Computed values

Task: estimate the PET-OMAD-S+D3(BJ) (machine-learned potential) result for ordered CdS0.6Se0.4 (space group R3m) (+1% isotropic strain within the (0001) plane) (remark: without LO-TO splitting).
Answer: maximum zone-center phonon frequency (no LO-TO splitting) 298 1/cm

Q: What does mBJ give for Mg4Se3Te (space group P3m1)?
A: The conduction-band effective mass is 0.27 m0.

Task: estimate the MACE-MPA-0 (machine-learned potential) result for ScAgO3 (space group Pm-3m).
Answer: lowest optical phonon frequency at Γ (imaginary shown as negative) -317.6 1/cm

Task: estimate the r2SCAN meta-GGA result for ZrMoSiGe (space group Pmmm) (6 GPa).
Answer: lattice constant a 3.500 Å, lattice constant b 3.972 Å, c lattice constant 4.591 Å, crystallographic density Dx 7.489 g/cm³, ⟨dNN⟩ 2.647 Å and shortest Mo–neighbor distance in the first coordination shell 2.647 Å

Task: estimate the GGA-PBEsol result for ordered Si1.5Ge1.5N4 (space group Pm) (+1.5% isotropic strain within the (010) plane) (remark: doubtful).
Answer: strain-induced change in total energy 6.919 meV per atom

Q: What does GGA-PBEsol give for perovskite cadmium metatitanate (space group Pnma)?
A: The calculated lowest direct band-gap energy E_dir is 2.199 eV.
Experimentally, CdTiO3 (Pnma) has a band gap of 2.8 eV (powder, diffuse reflectance).

Q: What does SevenNet-l3i5 (machine-learned potential) give for LaIrGe (space group I4_1md)?
A: The C44 is 13.91 GPa, the Poisson's ratio νH in the Hill approximation is 0.414, the longitudinal acoustic velocity (polycrystalline average) is 3.663 km/s, the transverse elastic wave velocity in the polycrystal is 1.404 km/s and the Debye temperature ΘD from the average sound velocity is 166.3 K.

Task: estimate the r2SCAN meta-GGA result for a two-dimensional (2D) nanosheet of stannic sulfide (in-plane εxx = εyy = +3%).
Answer: conduction-band effective mass 0.40 m0

Task: estimate the r2SCAN meta-GGA result for MoAl3 (space group I4/mmm) (remark: without LO-TO splitting).
Answer: maximum zone-center phonon frequency (no LO-TO splitting) 389 1/cm

Q: What does GGA-PBEsol give for rock salt scandium(III) nitride (uniaxial strain ε = +1% along [001]) (remark: without LO-TO splitting)?
A: The maximum zone-center phonon frequency (no LO-TO splitting) is 312 1/cm.
As measured, ScN (Fm-3m) has a highest zone-centre phonon of 340.7 cm⁻¹ (film, spectroscopic ellipsometry).

Task: estimate the PET-MAD-S 1.6 (machine-learned potential) result for RbKAs2F12 (space group P-1).
Answer: heat of formation -2.67 eV per atom

Task: estimate the PET-OMAD-S (machine-learned potential) result for MoNb2CN2 (space group P3m1).
Answer: C44 39.42 GPa, Poisson's ratio νH in the Hill approximation 0.394, longitudinal acoustic velocity (polycrystalline average) 6.529 km/s, transverse elastic wave velocity in the polycrystal 2.729 km/s and Debye temperature ΘD from the average sound velocity 419.4 K

Task: estimate the PET-MAD-S 1.6 (machine-learned potential) result for Li3In (space group I4/mmm) (remark: without LO-TO splitting).
Answer: maximum zone-center phonon frequency (no LO-TO splitting) 363 1/cm

Task: estimate the r2SCAN meta-GGA result for CuPt-ordered In0.5Ga0.5Sb.
Answer: shear modulus (VRH average) 26.43 GPa, Hill-averaged Young's modulus 66.82 GPa, C11 85.57 GPa, C12 29.60 GPa, C13 24.96 GPa and C33 94.55 GPa

Task: estimate the DFT-LDA result for AgInTcCl6 (space group R3).
Answer: volume 21.7 Å3/atom

Task: estimate the r2SCAN meta-GGA result for CaGa2H2 (space group P-3m1).
Answer: volume 14.3 Å3/atom